Calculated properties

DFT (r2SCAN) run on triclinic Hf3CeO8 (P1, No. 1) finished: axial thermal expansivity (1/a)(da/dT) at 300 K = 6.3 10⁻⁶/K, b-axis CTE at 300 K = 7.3 10⁻⁶/K, linear thermal expansion coefficient along the c axis at 300 K = 8.9 10⁻⁶/K
DFT (r2SCAN) run on CrB-type yttrium monosilicide finished: axial thermal expansivity (1/a)(da/dT) at 300 K = 6.2 10⁻⁶/K, b-axis CTE at 300 K = 10.2 10⁻⁶/K, linear thermal expansion coefficient along the c axis at 300 K = 12.2 10⁻⁶/K
DFT (r2SCAN) run on wurtzite aluminum nitride (P63mc, No. 186) finished: axial thermal expansivity (1/a)(da/dT) at 300 K = 3.4 10⁻⁶/K, b-axis CTE at 300 K = 3.4 10⁻⁶/K, linear thermal expansion coefficient along the c axis at 300 K = 2.6 10⁻⁶/K; vs measured: linear thermal expansion coefficient 5.27 10⁻⁶/K (hexagonal, in the basal plane, 293 to 1073 K), linear thermal expansion coefficient 4.2 10⁻⁶/K (along c, 293 to 1073 K)
DFT (r2SCAN) run on Fe2AlB2 (Cmmm) finished: axial thermal expansivity (1/a)(da/dT) at 300 K = 6.4 10⁻⁶/K, b-axis CTE at 300 K = 7.0 10⁻⁶/K, linear thermal expansion coefficient along the c axis at 300 K = 8.1 10⁻⁶/K; vs measured: linear thermal expansion coefficient 13.5 10⁻⁶/K (polycrystal, 295 to 1348 K, dilatometry)
DFT (r2SCAN) run on FeB-type manganese monoboride finished: axial thermal expansivity (1/a)(da/dT) at 300 K = 8.7 10⁻⁶/K, b-axis CTE at 300 K = 5.1 10⁻⁶/K, linear thermal expansion coefficient along the c axis at 300 K = 7.4 10⁻⁶/K
DFT (r2SCAN) run on hexagonal close-packed ruthenium finished: axial thermal expansivity (1/a)(da/dT) at 300 K = 6.0 10⁻⁶/K, b-axis CTE at 300 K = 6.0 10⁻⁶/K, linear thermal expansion coefficient along the c axis at 300 K = 6.6 10⁻⁶/K; vs measured: linear thermal expansion coefficient 6.7 10⁻⁶/K (hcp, in the basal plane, 300 K), linear thermal expansion coefficient 8.8 10⁻⁶/K (hexagonal, along c, 323 K)
DFT (r2SCAN) run on hexagonal Al5C3N (P63mc, No. 186) finished: axial thermal expansivity (1/a)(da/dT) at 300 K = 4.4 10⁻⁶/K, b-axis CTE at 300 K = 4.4 10⁻⁶/K, linear thermal expansion coefficient along the c axis at 300 K = 6.4 10⁻⁶/K
r2SCAN+rVV10 run on wurtzite zinc telluride finished: axial thermal expansivity (1/a)(da/dT) at 300 K = 8.2 10⁻⁶/K, b-axis CTE at 300 K = 8.2 10⁻⁶/K, linear thermal expansion coefficient along the c axis at 300 K = 8.1 10⁻⁶/K; vs measured: ZnTe (F-43m): linear thermal expansion coefficient 8.33 10⁻⁶/K (300 K, handbook value); ZnTe (zincblende, F-43m): linear thermal expansion coefficient 8.5 10⁻⁶/K (300 K)